Simulation summary

According to r2SCAN+D3(BJ), Nb substituting for In in wurtzite InAs (P63mc) (1 in 18) (remark: doubtful: the moment doesn't fit the electron count, so bands are partly filled on this k-mesh) has a theoretical max. energy gap near EF of 0.237 eV and a theoretical gap between the highest occupied and lowest unoccupied levels of 0.000 eV. In experiments on InAs (wurtzite, P63mc), the band gap is 0.48 eV (nanostructure, 10 K, polarized photocurrent spectroscopy).
According to DFT-r2SCAN, Zr₄SiC₂ (Cmcm) has an electronic DOS in a window of about ±0.4 eV centered on the Fermi energy of 0.455 states/eV per atom.
At the DFT-r2SCAN level, Sn substituting for Ta (next to 5 Si, 2 Ta and 8 V) in Ta3NbV6Si6 (Amm2) (1 in 6) shows a lattice constant a of 4.906 Å, a unit cell dimension b of 12.84 Å, a unit cell dimension c of 7.215 Å, a mean distance between the dopant and its 15 nearest neighbours of 2.972 Å and a per-atom volume change ΔV/V0 of 1.304 %.
According to DFT-PBEsol, ZrPtPd₂ (Cmcm) has an electronic DOS in a window of about ±0.2 eV centered on the Fermi energy of 0.274 states/eV per atom, a GH of 85.73 GPa, a polycrystalline Young's modulus (Hill) of 226.7 GPa, an isotropic Poisson ratio (VRH) of 0.322, an aggregate compressional wave velocity VP of 4.985 km s⁻¹ and a speed of sound (shear waves, polycrystal) of 2.554 km s⁻¹.